Within r2SCAN+D3(BJ), LuClI2 [P2_1/m] is found to have a Cl–neighbour distance averaged over the 3 closest atoms of 2.755 Å.
α-V2O5 was studied in DFT-LDA (remark: doubtful: it relaxed to a cell whose proportions differ from the given one's by over 8%), where its volume per atom equals 11.6 Å3/atom. Experimentally, V2O5 (Pmmn) has a volume of 12.65 Å³/atom (diffraction).
Pb2HgSn2S5 [R-3m] was studied in r2SCAN meta-GGA, where its average electron effective mass equals 0.26 mₑ.
Within MACE-MPA-0 (machine-learned potential), SrMo2Si2C [P4/mmm] is found to have a lowest zone-center optical phonon frequency (negative if imaginary) of 114.7 cm-1.
Within DFT (PBEsol), BaIr [R-3m] (at a pressure of 2 GPa) is found to have a mean density of states in a window of roughly ±0.2 eV centred on E_F of 1.224 states/eV per atom, an average Fermi velocity of 2.590 10⁵ m/s and a largest single-site spin moment (m_max) of 0.099 μB.
TeS2 [R-3m] was studied in rVV10, where its volume per atom equals 25.6 Å3/atom.
Sc6Zn2CO [Fm-3m] was studied in SevenNet-0 (machine-learned potential), where its formation enthalpy equals -1.05 eV atom⁻¹.
Within r2SCAN meta-GGA, Mg4CuSi [I422] (remark: doubtful: the k-mesh, or the interpolation on it, may be too coarse) is found to have a cell length a of 6.621 Å and a cell length c of 5.027 Å.
WRe3S6Te2 [P3m1] was studied in rVV10, where its single-crystal elastic constant C13 equals 10.85 GPa, its single-crystal elastic constant C33 equals 51.44 GPa, its single-crystal elastic constant C44 equals 11.22 GPa, its largest single-site spin moment (m_max) equals 0.310 μB and its Poisson's ratio from the Hill-averaged bulk and shear moduli equals 0.303.
Within r2SCAN+rVV10, fluorite-type NiSi2 (-0.75% (110) biaxial strain) is found to have a volume per atom of 12.8 Å3/atom. Experiment gives unstrained NiSi2 (Fm-3m) a volume of 13.17 Å³/atom (diffraction).
Within DFT (PBEsol), Al4NP3 [Amm2] (+1.5% biaxial strain in the (001) plane, other dimensions held) is found to have a mean NN distance of 2.162 Å, a smallest first-neighbour distance of nitrogen of 1.985 Å and a distance from N to its farthest first-shell neighbor of 2.144 Å.
Within DFT (PBEsol), Mg2AgZnHg2 [C2/m] is found to have a formation enthalpy of -0.12 eV atom⁻¹.